Computed values

Q: What does r²SCAN+rVV10 give for Mg2Ga2TeSeBr4 (R3m)?
A: The G-modulus is 14 GPa and the Young's modulus is 36 GPa.

Q: What does r2SCAN give for tetragonal CuCo3Fe8 (201) (P4/mmm)?
A: The γ_surf is 2.64 J m-2.

Task: estimate the PBEsol result for orthorhombic Be12SiB6 (Pmm2).
Answer: total magnetic moment per atom 0.00 μB/atom

Task: estimate the r²SCAN+rVV10 result for Tl7Bi5 (Cm).
Answer: volumetric mass density 10.96 g/cc, energy above the lowest-energy combination of other phases 45 meV per atom, cohesive energy (E_coh) 2.39 eV per atom and DOS(E_F) 0.41 per eV per atom

Task: estimate the r2SCAN result for KBaBi2O6 (Fm-3m).
Answer: reflectance contrast between polarisations at 633 nm 0 points and a* minus b* in the CIE L*a*b* colour space 0.0

Task: estimate the r2SCAN result for rutile-type MnF2.
Answer: average volume per atom 13.0 Å³ per atom
When it is measured, the volume is 13.11 Å³/atom (diffraction).

Q: What does r2SCAN give for KNaSnSi3As6 (C2/c)?
A: The incompressibility is 31 GPa.

Q: What does r²SCAN+rVV10 give for rhombohedral MoNaK2O3F3 (0001) (R3)?
A: The γ_surf is 0.64 J m-2.

Task: estimate the r2SCAN result for cubic ordered Hf0.5Ti0.5Nb (F-43m).
Answer: total magnetic moment per atom 0.37 μB/atom

Task: estimate the r2SCAN result for orthorhombic Ni3MnTi2Sb3 (Amm2).
Answer: volumetric mass density 7.85 g/cc, energy above the lowest-energy combination of other phases 213 meV per atom, cohesive energy (E_coh) 4.14 eV per atom and DOS(E_F) 0.56 per eV per atom

Task: estimate the r2SCAN result for tetragonal Al4CuLi (114) (I4/mmm).
Answer: γ_surf 0.90 J m-2

Q: What does r2SCAN give for tetragonal Nb2MgO6 (P42/mnm) (remark: without LO-TO splitting)?
A: The highest Γ-point phonon frequency is 864 1/cm.
Experimentally, Nb2MgO6 (Pbcn) has a highest zone-centre phonon of 906.8 cm⁻¹ (powder, doped, Raman).

Q: What does AMSET without the carriers' screening of phonons (r²SCAN's bands fitted to HSE06's, with spin-orbit coupling) give for rhombohedral MgSb2Te4 (R-3m) (temperature: 300, bands: hse06, carriers: electrons, doping: 19)?
A: The Seebeck coefficient calculated with AMSET at 300 K and an electron concentration of 10¹⁹ cm⁻³ is -273 μV K⁻¹, the AMSET power factor at 300 K and optimal electron doping is 46.5 μW/(cm K²), the (S²σ)_max along the best-performing axis (n-type, T = 300 K, AMSET) is 54.3 μW/(cm K²), the AMSET n-type PF_best/PF_worst at 300 K and the optimal doping for the best axis is 1.3 and the ZT at optimal n-type doping (T = 300 K, assumed κ_L) is 0.56.

Q: What does r2SCAN give for tetragonal Be2SiC2 (P42/nmc)?
A: The volumetric mass density is 2.83 g/cc and the cohesive energy (E_coh) is 5.60 eV per atom.

Q: What does r2SCAN give for cubic Al2NiMn (Fm-3m) (no spin)?
A: The incompressibility is 181 GPa.

Q: What does G₀W₀@r²SCAN give for cubic VMg3S4 (Pm-3m) (start: r²SCAN)?
A: The E_g (G0W0/r2SCAN) is 2.77 eV, the minimum spin-conserving direct band gap (r2SCAN+G0W0) is 2.99 eV, the splitting between majority- and minority-spin conduction band minima in r²SCAN-based G0W0 is 0.00 eV and the valence band edge spin splitting (G0W0 on r2SCAN) is 0.00 eV.